DFT results

PBEsol gives Pt2NCl (P-4m2) (+0.8% biaxial strain in the (001) plane) a lattice strain perpendicular to the (001) planes of -0.832 %.

PBE+U predicts that Gd2MgGe2 (P4/mbm) has a net magnetic moment μ of 0.0 Bohr magnetons per atom.

r2SCAN predicts that TaTiN2 (P-6m2) (at 4 GPa) has a cell volume per atom of 10 A^3/atom.

PBE gives Cu7InO4 (R-3m) (at 4 GPa) a volumetric change of -5.576 %.

PBE predicts that MoW2O9 (Cmmm) (remark: doubtful: it includes the strain energy of another functional's geometry) has an E_f of -2.1 eV atom⁻¹.

SevenNet-l3i5 (machine-learned potential) predicts that W3Ge2Si4 (Fmm2) (-1.2% uniaxial strain along [010]) has an energy relative to the unstrained structure of 2.015 meV/atom and a uniaxial stress (+ tensile, − compressive) of -3.786 GPa.

SevenNet-l3i5 (machine-learned potential) gives a 2D sheet of SnNbSe2Te2 (+1.2% biaxial strain in its plane) an energy relative to the unstrained structure of 1.721 meV/atom and a mean in-plane stress (σ_xx + σ_yy)/2 (negative in compression) of 0.509 N/m.

r2SCAN gives In2YLaO6 (P4/mmm) a cell volume per atom of 14 A^3/atom.

PBE predicts that cubic TiPbO3 (Pm-3m) (started as Pm-3m) has a cell volume per atom of 12 A^3/atom. As measured, TiPbO3 (P4mm) has a volume of 12.66 Å³/atom (90 K, diffraction).

Stillinger-Weber (force field) predicts that ordered Cd0.25Zn0.75Te (Cm) (-1.5% biaxial strain in the (001) plane) has a cell volume per atom of 29 A^3/atom.

GFN1-xTB (tight binding) predicts that W3NbS5Se3 (P3m1) (remark: doubtful: it relaxed to a cell whose proportions differ from the given one's by over 8%) has a cell volume per atom of 17 A^3/atom.

mBJ predicts that SnMg2SiAs4 (I-4) has a theoretical E_g of 1.8 eV.

r²SCAN0 predicts that Cd4SSeTe2 (P-42m) has a theoretical lowest direct band-gap energy E_dir of 2.223 eV.

WC predicts that AuScSn2O6 (Pmm2) (at 5 GPa) has a theoretical E_g of 0.6 eV.

PBE predicts that ScLaSi2O7 (C2) (+0.8% biaxial strain in the (010) plane) has an energy relative to the unstrained structure of 1.075 meV/atom and an average in-plane normal stress (+ tensile, − compressive) of 1.832 GPa.

MACE-MPA-0 (machine-learned potential) predicts that CuMo (P4/mmm) has a cell volume per atom of 14 A^3/atom.

PBEsol predicts that wurtzite AlN (P63mc) (+0.75% biaxial strain in the (0001) plane) has a static relative permittivity of 9. Experimentally, unstrained AlN (P63mc) has a static permittivity of 9.

LDA predicts that ordered AgCl0.5Br0.5 (R-3m) has a bulk elastic modulus of 66 GPa.

LDA gives ordered VSe0.5S0.5 (C2/m) a cell volume per atom of 14 A^3/atom.

optB86b-vdW gives WNbS3Se (P3m1) (+2% uniaxial strain along [11-20]) a N(E) within ~0.2 eV of E_F of 0.455 states/eV per atom.

SevenNet-l3i5 (machine-learned potential) predicts that PbHfSr2O6 (I4/m) (remark: without LO-TO splitting) has a highest-frequency Γ mode without LO–TO splitting of 729 1/cm.

PBE+D3(BJ) predicts that ordered W0.5Mo0.5Te2 (P21/m) (+3% shear strain between [010] and [001]) has a mean distance to the closest neighbouring atom of 2.732 Å, a minimum first-shell distance around Mo of 2.700 Å and a longest Mo bond length in the first coordination shell of 2.874 Å.

PET-OMat-S (machine-learned potential) gives Pt2CoFe2 (I4mm) a Voigt–Reuss–Hill shear modulus of 65.81 GPa, a Hill-averaged Young's modulus of 177.0 GPa, a C11 of 263.0 GPa, a C12 of 125.4 GPa, a C13 of 177.8 GPa and a C33 of 229.8 GPa.

r2SCAN gives SnSb (P6/mmm) (at 1.5 GPa) a cell volume per atom of 27 A^3/atom. As measured, SnSb (Fm-3m) at ambient pressure has a volume of 28.79 Å³/atom (diffraction).

PBEsol predicts that V3Hf2N5 (R-3m) (+1.6% biaxial strain in the (0001) plane) has a theoretical E_g of 0.0 eV.

LDA+U predicts that Ca3TiO5 (I4/mcm) has a theoretical lowest direct band-gap energy E_dir of 2.864 eV.

r2SCAN predicts that W2VNb (P2/m) has a N(E) within ~0.2 eV of E_F of 0.778 states/eV per atom.

r2SCAN predicts that cubic SrTiO3 (Pm-3m) (on the lattice of CaTiO3) has a Voigt–Reuss–Hill shear modulus of 137.2 GPa, a Hill-averaged Young's modulus of 342.6 GPa, a C11 of 423.7 GPa, a C12 of 128.6 GPa and a C44 of 130.7 GPa. When unstrained SrTiO3 (Pm-3m) is measured, the shear modulus is 112.8 GPa (pulse-echo ultrasonics at ambient conditions), the Young's modulus is 267 GPa and the C44 is 124 GPa (single crystal). When unstrained SrTiO3 (cubic, Pm-3m) is measured, the C11 is 316 GPa (single crystal, 298 K, adiabatic) and the C12 is 100.64 GPa (single crystal, 298 K).

PBE gives ordered Ge0.2Si0.8C (Cm) (-1.5% uniaxial strain along [010]) a cell volume per atom of 11 A^3/atom.

PBE predicts that TaWSe3Te (P3m1) (+2.4% biaxial strain in the (0001) plane, other dimensions held) has a N(E) within ~0.2 eV of E_F of 0.475 states/eV per atom.

r2SCAN gives Ti3MoN2 (Imm2) (-0.75% uniaxial strain along [010]) a N(E) within ~0.2 eV of E_F of 0.643 states/eV per atom.

r2SCAN predicts that Al6Cu2Ru (I4/mmm) (at 3 GPa) has a cell volume per atom of 16 A^3/atom.